Simulation summary

Crystal	Symmetry	System	Theory	Remark	E_f [eV/atom]	observed
gallium monoselenide (GaSe)	-	two-dimensional (2D) nanosheet	GGA-PBEsol	-	-0.54	-
Sc6AlInN8	Pm	-	PET-OMat-S+D3(BJ) (machine-learned potential)	-	-1.71	-
hafnium(IV) silicate (HfSiO4)	P21, monoclinic	-	PW91	doubtful: it includes the strain energy of another functional's geometry	-3.12	HfSiO4 (I41/amd): formation enthalpy -2050 kJ/mol, or -3.542 eV/atom (powder, 298 K, drop solution calorimetry)
Fe4Se3S	-	two-dimensional (2D) nanosheet	GGA-PBE	doubtful	-0.34	-
PtNiGeSi	Pmc21	-	GGA-PBE	-	-0.48	-
Ga2TeSe	P63mc	-	r²SCAN+D3(BJ)	-	-0.52	-
TiMo2SnS8	C2/m, monoclinic	-	r²SCAN+rVV10	doubtful: it includes the strain energy of another functional's geometry	-0.85	-
Pd12Zr2GeSi3	P-6	-	GGA-PBEsol	doubtful: it includes the strain energy of another functional's geometry	-0.67	-
PtAl	P4/mmm	-	revPBE	doubtful: it includes the strain energy of another functional's geometry	-0.88	PtAl (P213): formation enthalpy -199.9 kJ/mol (quoted from the de Boer and Pretorius compilations)
lautite (CuAsS)	-	-	GGA-PBE	-	-0.18	formation enthalpy -64.11 kJ/mol, or -0.2215 eV/atom (298 K, EMF with Cu+ solid electrolyte)
HfZr2N3	P-3m1, trigonal	-	GGA-PBE	-	-1.76	-
Cd3ZnS4	P-43m, cubic	-	PET-MAD-S 1.6+D3(BJ) (machine-learned potential)	-	-0.90	-
Lu2VAsO8	I-4m2, tetragonal	-	GGA-PBE	-	-2.59	-
LiAg3H4F8	R-3m, rhombohedral	-	vdW-DF2	-	-1.74	-
MoPb2	P6422, hexagonal	-	MACE-MPA-0 (machine-learned potential)	-	0.75	-
NaLi3Al4O8	C2	-	GGA-PBE	-	-2.66	-